Simulation summary

| compound | symmetry | system | measured | functional | remark | result |
|---|---|---|---|---|---|---|
| CaO₂ | - | (001) thin film, about 14 Å thick, with Sr for the outermost Ca | - | HISS | - | calculated smallest direct gap 4.245 eV |
| trigonal Rb₂NaRhCl₆ | P3̄m1 | - | - | r2SCAN | - | calculated smallest direct gap 2.139 eV |
| monoclinic BaYCuSe₃ (010) surface | P2₁/m | 4.1 Å film | - | HSE06 | - | calculated smallest direct gap 2.933 eV |
| BaMgPF | P4/nmm | (101) surface, 7.8 Å film | - | HISS+SOC | - | calculated smallest direct gap 2.484 eV |
| tetragonal BaAgSF (100) surface | P4/nmm | 12.6 Å film | - | HSE06 | - | calculated smallest direct gap 2.373 eV |
| LiScSi₂O₆ pyroxene (001) surface | C2/c | 10.1 Å film | - | HISS | - | calculated smallest direct gap 5.688 eV |
| Ga2TeS | C2/m | - | - | HISS | - | calculated smallest direct gap 1.798 eV; hole mass (harmonic mean over directions) 0.368 m_e |
| InGa3Se3S | Pm | sheet, 2 layers | - | r²SCAN+D3(BJ) | - | calculated smallest direct gap 1.945 eV |
| rhombohedral ordered In₀.₂₅Al₀.₇₅P₀.₅Sb₀.₅ (112̄0) surface | R3m | 8.4 Å film | - | HSE06 | - | calculated smallest direct gap 1.905 eV |
| orthorhombic AgInS₂ (100) surface | Pmn2₁ | 6.2 Å film | bulk AgInS2 (chalcopyrite, I-42d): band gap 1.9 eV (298 K, low-temperature form) | HSE06 | - | calculated smallest direct gap 2.223 eV |
| BeCu2I4 | I-42m | (101) surface, 5.3 Å film | - | SG4 | - | calculated smallest direct gap 2.748 eV |
| monoclinic Ba₂V₂O₇ (110) surface | C2/m | 18.5 Å film | bulk Ba2V2O7 (P-1): band gap 3.09 eV (powder, UV-visible absorption edge) | HSE12s | - | calculated smallest direct gap 5.321 eV |
| orthorhombic LuScO₃ (100) surface | Pnma | 8.4 Å film | - | HSE12 | - | calculated smallest direct gap 4.883 eV |
| rhombohedral ordered Cd₀.₄Zn₀.₆S₀.₆Se₀.₄ (112̄0) surface | R3m | 8.0 Å film | - | HSE06 | - | calculated smallest direct gap 2.767 eV |
| rhombohedral SrGe₂P₂ | R3̄m | two-dimensional crystal, 2 layers | - | LDA | doubtful: the gap is so narrow that the bands may be crossed or inverted | calculated smallest direct gap 0.195 eV |
| hexagonal SrAgP | P6₃/mmc | - | - | HISS | - | calculated smallest direct gap 1.279 eV |
| monoclinic InGa₅N₆ (100) surface | C2 | 9.7 Å film | - | TASK | - | calculated smallest direct gap 2.254 eV |
| triclinic Ba₂Se₃ (001) surface | P1̄ | 13.0 Å film | - | r2SCAN | - | calculated smallest direct gap 2.110 eV |
| trigonal GeP | P3̄m1 | two-dimensional crystal, 1 layer | bulk GeP (C2/m): band gap 0.9 eV | HSE06+D3(BJ) | - | calculated smallest direct gap 2.921 eV |
| hexagonal Na₃Ba₃As₂Bi | P6̄2m | - | - | HSE06 | - | calculated smallest direct gap 1.258 eV |
| LuCuO3 | Pnma | (100) surface, 9.1 Å film | - | HSE06 | - | calculated smallest direct gap 1.838 eV |
| tetragonal CsBr₂ (110) surface | I4/mmm | 10.3 Å film | - | WC | - | calculated smallest direct gap 1.849 eV |
| monoclinic Ba₂HgAsSb | P2₁/m | - | - | HLE16 | - | calculated smallest direct gap 0.863 eV |
| orthorhombic Cu₂GeS₂Te | Imm2 | - | - | PBEsol | doubtful: the gap is so narrow that the bands may be crossed or inverted | calculated smallest direct gap 0.177 eV |
| RhAsTe | - | (001) thin film, about 12 Å thick | - | r2SCAN | - | calculated smallest direct gap 0.293 eV |
| Pb2CdTe3 | Immm | (001) surface, 19.9 Å film | - | HISS | - | calculated smallest direct gap 0.870 eV |
| orthorhombic Rb₂NiAs₂ (100) surface | Cmcm | 6.8 Å film | - | HISS | - | calculated smallest direct gap 1.606 eV |
| orthorhombic CsTl₄I₅ (001) surface | Immm | 12.5 Å film | - | HSE06 | - | calculated smallest direct gap 3.359 eV |
| triclinic ScSeS (100) surface | P1̄ | 3.7 Å film | - | HSE12 | - | calculated smallest direct gap 1.835 eV |
| monoclinic CaZnTeO₅ (010) surface | C2/c | 9.2 Å film | - | PBEsol | - | calculated smallest direct gap 1.807 eV |
| rhombohedral NaYTl₂Cl₆ | R3̄ | - | - | HSE06 | - | calculated smallest direct gap 5.318 eV; hole mass (harmonic mean over directions) 5.383 m_e |
| orthorhombic K₂MgH₃F (100) surface | Immm | 9.9 Å film | - | PBEsol | - | calculated smallest direct gap 3.320 eV |